1. trigonal PdCuSn2 [P-3m1, trigonal]: DFT-PBEsol mean atomic volume 19.0 Å^3/atom
2. rock-salt zirconium mononitride: DFT (LDA) bulk elastic modulus 284 GPa [expt.: bulk modulus = 248 GPa]
3. InBP2 [P-4m2]: DFT-PBE bulk elastic modulus 93 GPa
4. FeB-type hafnium monosilicide [Pnma, orthorhombic], uniaxially strained by -1% along [100]: rev-vdW-DF2 calculated bandgap 0.00 eV
5. tetragonal yttrium orthoniobate (YNbO4) [P-4m2, tetragonal], at a pressure of 15 GPa: vdW-DF harmonic average of the effective mass of holes over crystal directions 1.299 m0
6. cubic Cu3Ni [Pm-3m, cubic]: SCAN (remark: doubtful) average electron speed at the Fermi level 5.007 10⁵ m/s
7. cubic mercurous oxide (Hg2O) [Pn-3m, cubic]: DFT-r2SCAN (remark: doubtful) electronic density of states near the Fermi level (within about 0.2 eV) 0.227 states/eV per atom
8. WN [P-6m2], on the lattice of TaN: DFT-PBE electronic density of states near the Fermi level (within about 0.2 eV) 0.556 states/eV per atom, average electron speed at the Fermi level 6.508 10⁵ m/s
9. hexagonal zinc telluride [P6_3mc, hexagonal]: DFT (LDA) elastic constant C33 108.4 GPa, elastic constant C44 20.68 GPa, ν_H 0.299, aggregate compressional wave velocity V_P 3.877 km s⁻¹, polycrystalline shear wave velocity 2.076 km s⁻¹, Debye characteristic temperature from elastic data 229.8 K [expt.: ZnTe (F-43m): Poisson's ratio = 0.3, longitudinal speed of sound = 3.8 km/s (298 K); ZnTe (cubic, F-43m): Debye temperature = 225 K (single crystal)]
10. tetragonal Ga3PAs2 [I-4m2, tetragonal]: DFT-HSE06 calculated bandgap 1.48 eV
11. orthorhombic SnSi11 [C222, orthorhombic], (001) in-plane biaxial strain of +1.6%: SevenNet-0 (machine-learned potential) strain energy 3.029 meV/atom, average in-plane stress (tensile positive) 1.818 GPa
12. orthorhombic CoPtPdMn [Pmmm, orthorhombic], uniaxially strained by -2.4% along [010]: MACE-MPA-0 (machine-learned potential) strain energy 3.766 meV/atom, uniaxial stress σ (positive in tension) -3.449 GPa
13. trigonal TiZrS4 [P3m1, trigonal]: PBE+D3(BJ) mean atomic volume 20.4 Å^3/atom
14. tetragonal BST 50/50 (BaSrTi2O6) [P4/mmm, tetragonal], constrained to the BaCaTi2O6 lattice: DFT-PBEsol mean nearest-neighbour (NN) spacing 2.107 Å, average Sr-site bond length (12 nearest neighbors) 2.737 Å
15. rhombohedral LaBiSc2O6 [R32, rhombohedral]: DFT-PBE formation enthalpy -2.89 eV per atom
16. monoclinic Sn2CGe [Cm, monoclinic]: PET-MAD-S 1.6 (machine-learned potential) formation enthalpy 0.54 eV per atom